First-principles data

TiPd (Pmma), P = 9 GPa / EAM (force field) / mean atomic volume 15.7 A^3/atom [expt.: TiPd (Pm-3m) at ambient pressure: volume 16.08 Å³/atom (diffraction)]
SrTi2ZrO6 (P4/mmm) / DFT-PBEsol / mean atomic volume 11.4 A^3/atom
HfTi2W3N6 (P3m1) / DFT (LDA) / mean atomic volume 9.9 A^3/atom
ordered Si0.5Ge0.5 (P3m1), P = 4 GPa / DFT-PBE / mean atomic volume 21.0 A^3/atom
zincblende silver chloride, +1% uniaxial strain parallel to [110] / GFN1-xTB (tight binding) / mean atomic volume 27.7 A^3/atom [expt.: unstrained AgCl (Fm-3m): volume 21.33 Å³/atom (diffraction)]
Mo2Co2NiSi4 (P3m1), +1.5% (0001) biaxial strain / DFT-PBEsol / mean atomic volume 13.7 A^3/atom
YSc2InN4 (P2/m), -0.5% uniaxial strain parallel to [001] / PET-MAD-S 1.6 (machine-learned potential) / mean atomic volume 12.5 A^3/atom
Cu2GaAlO4 (P2/m), at 10 GPa / MACE-MPA-0+D3(BJ) (machine-learned potential) / mean atomic volume 10.0 A^3/atom
Zr6CN5 (C2/m) / PET-OMAD-S (machine-learned potential) / mean atomic volume 11.9 A^3/atom
ordered In0.5Ga0.25Al0.25O (P-31m) / DFT-PBE / mean atomic volume 12.7 A^3/atom
ordered Hf0.25Zr0.5Ti0.25Si (Pm) / DFT-PBEsol / mean atomic volume 16.5 A^3/atom
SrAl2PbO6 (R32), at 12 GPa / DFT-PBEsol / mean atomic volume 10.0 A^3/atom
TlCdLaMoO6 (F-43m) / DFT-PBE / mean atomic volume 14.3 A^3/atom
Nb5Al2C3 (R-3m), +0.75% (0001) biaxial strain / DFT-PBEsol / mean atomic volume 13.8 A^3/atom
ordered Sc0.5Ga0.5N (R-3m) / SevenNet-l3i5 (machine-learned potential) / mean atomic volume 10.7 A^3/atom
Pt3PdGeSi3 (Pm), P = 5 GPa / DFT-r2SCAN / mean atomic volume 14.9 A^3/atom
ordered Sr0.5Ca0.5RuO3 (Amm2), -1% uniaxial strain parallel to [010] / MACE-MPA-0 (machine-learned potential) / mean atomic volume 12.0 A^3/atom
cubic perovskite barium germanate (Pm-3m), P = 8 GPa / DFT-PBEsol / mean atomic volume 11.4 A^3/atom
CSi5 (P3m1) / PET-OMat-S (machine-learned potential) / mean atomic volume 16.8 A^3/atom
ordered Bi2S1.5Te1.5 (Cm), +0.8% (100) biaxial strain / PBE+D3(BJ) / mean atomic volume 29.5 A^3/atom
Cs2CuYCl6 (Fm-3m) / DFT-PBEsol / mean atomic volume 27.0 A^3/atom
InSn2 (P2) / PBE+D3 / mean atomic volume 28.4 A^3/atom
CuAsBr4 (C2/m) / PBE+D3(BJ) / mean atomic volume 26.0 A^3/atom
Ni2AsSb (P-6m2), at 4 GPa / DFT-PBE / mean atomic volume 15.6 A^3/atom